single Ir adatom at a type-A step edge (square microfacet) of Co(0001); transition-state theory on RPBE (remark: the same calculation in r2SCAN+rVV10 missed its lab check on barriers); rate per path of hopping along the step's foot (25 °C): 790 s⁻¹; rate per path of hopping along the step's foot (100 °C): 65000 s⁻¹; rate per path of hopping along the step's foot (250 °C): 9.9e+06 s⁻¹; rate per path of hopping along the step's foot (400 °C): 1.6e+08 s⁻¹
a 5-atom Cu cluster on Mo(110), unreacted with the surface; r2SCAN+rVV10 (remark: this method missed its lab check); energy of the heaped or upright form less the flat-lying form: 1.00 eV
SrHg2 (space group Imma), axes a < b < c; DFT-r2SCAN; lattice constant a: 5.035 Å; lattice constant b: 7.821 Å; lattice constant c: 8.698 Å; vs experiment: a = 4.934, b = 7.697, c = 8.472 Å (diffraction, on the paper's own axes)
interstitial O in amorphous Ga2O3, at a site where it rests at charge 0 as a peroxide ion, with O bonded to Ga at 1.97 Å, Ga at 2.01 Å, and O bonded to Ga at 1.88 Å, Ga at 2.12 Å; DFT-r2SCAN (remark: a learned potential made the glass; not checked against measurements, and a related check on crystals missed; one site in one model); transition level above valence band (0/-2): 0.92 eV